First-principles data

DFT-PBE predicts that La3Si [I4/mmm, #139] has an average volume per atom of 28.8 Å^3/atom.
r2SCAN+rVV10 predicts that Tl2Si4O9 [C2, #5] has an average volume per atom of 15.7 Å^3/atom.
DFT-r2SCAN gives BaPr3Ni4 [P21/m] an average volume per atom of 24.1 Å^3/atom.
r2SCAN+rVV10 gives RbScS2 [R-3m, #166] an average volume per atom of 24.0 Å^3/atom. When it is measured, the volume is 23.98 Å³/atom (293 K, diffraction).
DFT-r2SCAN predicts that CsAu2Sn2 [P-3m1] has an average volume per atom of 33.4 Å^3/atom.
DFT-PBEsol gives Cr2MnRu3Ge2 [P-4m2, #115] an average volume per atom of 12.6 Å^3/atom.
DFT-PBEsol gives ErNiPb [F-43m, #216] an average volume per atom of 21.5 Å^3/atom.
r2SCAN+rVV10 predicts that LaRh [Pm-3m] has an average volume per atom of 22.6 Å^3/atom.
r2SCAN+rVV10 gives TlZnCl3 [P212121, #19] an average volume per atom of 27.2 Å^3/atom.
r2SCAN+rVV10 gives Nb2SiTe2 [I4/mmm, #139] an average volume per atom of 21.1 Å^3/atom.
r2SCAN+rVV10 gives Sr2RhSbO6 [P21/c, #14] an average volume per atom of 12.5 Å^3/atom.
DFT-r2SCAN gives Na3La2Th [P-3m1, #164] an average volume per atom of 36.4 Å^3/atom.
DFT-r2SCAN predicts that Sr3BN3 [P63/m] has an average volume per atom of 17.1 Å^3/atom.
DFT-r2SCAN gives Be4Al5B11O28 [P1, #1] an average volume per atom of 8.3 Å^3/atom.
DFT-r2SCAN gives AgSe [Fm-3m] an average volume per atom of 20.5 Å^3/atom.
r2SCAN+rVV10 gives BaPS4 [P-1] an average volume per atom of 29.4 Å^3/atom.